DFT results

r²SCAN predicts that KSb(AsO₄)₂ in C2/m has a volume per atom of 15.2 Å³/atom.
r²SCAN+U predicts that MgMn₂FeO₄ in Pc has a volume per atom of 10.4 Å³/atom.
r²SCAN+U gives Rb₂CoCl₂F₄ in I4/mmm a volume per atom of 19.5 Å³/atom.
In experiments on In2Si2O7 (C2/m), the volume is 11.89 Å³/atom (300 K, diffraction). GGA-PBE gives In₂Si₂O₇ (indium pyrosilicate) in C2/m a volume per atom of 12.4 Å³/atom.
r²SCAN predicts that BeB3P3O13 in P1 has a volume per atom of 10.8 Å³/atom.
r²SCAN+rVV10 predicts that TlCaI₃ in Pnma has a volume per atom of 38.7 Å³/atom.
Experiment gives Cs2NaBiF6 (Fm-3m) a volume of 19.40 Å³/atom (diffraction). GGA-PBE gives elpasolite Cs₂NaBiF₆ a volume per atom of 20.5 Å³/atom.
HSE predicts that BiBO2F2 in P21 has a volume per atom of 12.5 Å³/atom.
r²SCAN predicts that Mn₄Co₈InGe₃ in Pm3̄m has a volume per atom of 11.9 Å³/atom.
HSE gives Sr₆Lu₁₇AgO₃₂ in Pm a volume per atom of 13.8 Å³/atom.
optB86b-vdW gives Si(BO3)Cl in R3 a volume per atom of 17.3 Å³/atom.
As measured, InBr (Cmcm) has a volume of 32.67 Å³/atom (diffraction). GGA-PBE gives InBr (indium monobromide) in Cmcm a volume per atom of 34.2 Å³/atom.